Computed values

crystal	symmetry	expt.	functional	remark	enthalpy of formation [eV/atom]
rhombohedral Ti2V3Cu	R-3m	-	HSE06 hybrid DFT	-	0.1
rhombohedral Ga5NAs3Bi	R3m	-	DFT (PBEsol)	-	0.0
cubic rhodium germanide	F-43m	RhGe (Pnma): formation enthalpy -113.8 kJ/mol (direct synthesis calorimetry)	AM05	-	0.1
Sc2GeI2	R-3m	-	rev-vdW-DF2	-	-1.3
trigonal PtAuPb2	P-3m1	-	DFT-LDA	doubtful: it includes the strain energy of another functional's geometry	-0.1
Mn5Ni	P4/mmm	-	PET-OMat-S (machine-learned potential)	-	0.0
Mn3Fe2Co3	Pmm2	-	SevenNet-l3i5 (machine-learned potential)	-	0.0
GaIn5N3Sb3	Pmm2	-	SevenNet-l3i5 (machine-learned potential)	doubtful: it relaxed to a cell whose proportions differ from the given one's by over 8%	0.2
rhombohedral YPd4Cu2Al	R-3m	-	PET-OMAD-S (machine-learned potential)	-	-0.6
Li2HgSiS2Se2	Aem2	-	PET-OMat-S (machine-learned potential)	-	-0.8
tetragonal RbZn4As3	P4/mmm	-	MACE-MPA-0 (machine-learned potential)	-	-0.3
Cu2CdSnSe4	Aem2	-	DFT (PBEsol)	-	-0.3
orthorhombic La4Ge2SSe	Cmmm	-	DFT (PBEsol)	-	-1.5
hexagonal FeCoPb	P63/mmc	-	PET-OMat-S (machine-learned potential)	-	0.5
cubic Cu3AsSe4	P-43m	Cu3AsSe4 (I-42m): formation enthalpy -157.2 kJ/mol (298 K, EMF)	DFT-LDA	-	-0.1
Ag2CuSn2	I4mm	-	vdW-DF3-opt1	-	0.1
trigonal Ni3CuIn2	P3m1	-	SevenNet-0 (machine-learned potential)	-	0.2
tetragonal Rh8Ga	I4/mmm	-	PET-OMat-S (machine-learned potential)	-	-0.1
AgIn6Sb	P4/mmm	-	DFT (PBEsol)	-	0.0
rhombohedral BiInTe3	R3m	-	optB86b-vdW	doubtful: it includes the strain energy of another functional's geometry	-0.2
SnTl2GeP4	Fmm2	-	rMS-RPBEl	-	0.2
Hf3Fe	Cmcm	-	r2SCAN meta-GGA	-	0.0
trigonal Zr3NbIn2C2	P3m1	-	r2SCAN+rVV10	-	-0.8
tetragonal HgCu8	I4/mmm	-	MS-B86bl	doubtful: it includes the strain energy of another functional's geometry	0.1